| formula | space group | case | method | remark | EA [eV] | measured |
|---|---|---|---|---|---|---|
| sphalerite ZnSe (110) | - | 10.0 Å slab | rev-vdW-DF2 | - | 4.1 | electron affinity 4.12 eV ((110) face, photoemission ionisation energy minus band gap) |
| GeCrTe3 | - | 2D form | PBEsol | - | 4.7 | - |
| rhombohedral In3GaN4 (11-20) | R3m, No. 160 | 6.9 Å slab | HSE06 | - | 4.3 | - |
| alpha-NaS (10-10) | - | 17.6 Å slab | PBEsol | - | 3.5 | - |
| orthorhombic SnGeN2 (010) | Ima2, No. 46 | 7.7 Å slab | HSE06@PBE | - | 3.0 | - |
| chalcopyrite MgGeP2 (110) | - | 6.1 Å slab | r2SCAN | - | 4.7 | - |
| rutile (TiO2) | - | (110) surface plane, 6.4 Å slab | LDA | - | 5.4 | TiO2 (rutile, P42/mnm): electron affinity 3.9 eV (approximate) |
| GeSiO4 | Pmn21 | (100) surface, 6.9 Å film | LDA | - | 5.9 | - |
| orthorhombic GaAl2As3 (010) | Imm2, No. 44 | 12.1 Å slab | HSE06@PBE | - | 3.8 | - |
| monoclinic PbSO3 (010) | P21/m, No. 11 | 5.3 Å slab | PBEsol | - | 2.9 | - |
| orthorhombic In3PAsSb (100) | Imm2, No. 44 | 6.5 Å slab | revPBE+D3(BJ) | - | 4.2 | - |
| monoclinic Ga2SeS | C2/m, No. 12 | 2D form, 1-layer | r2SCAN+D3(BJ) | - | 3.5 | - |
| stishovite (SiO2) | - | (100) surface plane, 14.7 Å slab | HSEsol | - | 3.5 | SiO2 (amorphous): electron affinity 0.9 eV (300 K, approximate) |
| monoclinic MgCd2HgSe4 (010) | Cm, No. 8 | 8.6 Å slab | HSE06@PBE | - | 4.1 | - |
| rhombohedral BiSbSe2Te | R3m, No. 160 | 2D form, 2L | r2SCAN+D3(BJ) | doubtful | 4.7 | - |
| WMoS2Se2 | Cm | sheet, 1 layer | PBEsol | - | 4.0 | - |
| monoclinic TiSn2S4Se2 | C2/m, No. 12 | 2D form, 1-layer | PBE+D3(BJ) | - | 5.7 | - |
| gray tin (Sn) | - | (111) surface plane, 11.3 Å thick hydrogen-passivated film | PBEsol | - | 4.5 | - |
| tetragonal MgHf2N3I (110) | P4/mmm, No. 123 | 4.5 Å slab | LDA | - | 3.9 | - |
| BAlN2 | - | slab cut parallel to the (11-20) plane, roughly 9 angstroms thick, using the ordered phase's crystallographic axes, outermost aluminum atoms replaced by scandium | PBEsol | - | 1.3 | - |
| K2PtH4 | I4/mmm | (100) surface, 14.2 Å film | PBEsol | - | 2.5 | - |
| orthorhombic ZnGeN2 (100) | - | 5.5 Å slab | PBE+D3 | - | 3.8 | - |
| rutile ZnF2 (001) | P42/mnm, No. 136 | 4.8 Å slab | PBE | - | 4.1 | - |
| tetragonal Cd3STe2 (100) | I-4m2, No. 119 | 4.5 Å slab | LDA | - | 3.9 | - |
| tetragonal Pb3Sn2SeTe4 (100) | I4mm, No. 107 | 6.7 Å slab | PBEsol | - | 4.2 | - |
| rhombohedral BN | - | 2D form, 1-layer | r2SCAN | - | 0.8 | BN (cubic, F-43m): electron affinity -0.3 eV |
| wurtzite HgSe (11-20) | - | 6.6 Å slab | r2SCAN | - | 4.4 | - |
| tetragonal GaAl4P5 (100) | I-4, No. 82 | 13.1 Å slab | PBEsol | - | 4.7 | - |
| rhombohedral Bi2Te3 | R-3m, No. 166 | 2D form, 1-layer | HSE06@PBE | - | 4.1 | Bi2Te3 (R-3m): electron affinity 5.2 eV |
| α-PbO2-type GeO2 | Pbcn | (001) surface, 4.8 Å film | PBE0@PBE | - | 4.0 | - |
| β-Ge3N4 (0001) | P63/m, No. 176 | 7.8 Å slab | PBE+D3 | - | 5.2 | - |
| trigonal MoSeTe | P-3m1, No. 164 | 2D form, 2L | rev-vdW-DF2 | - | 3.8 | - |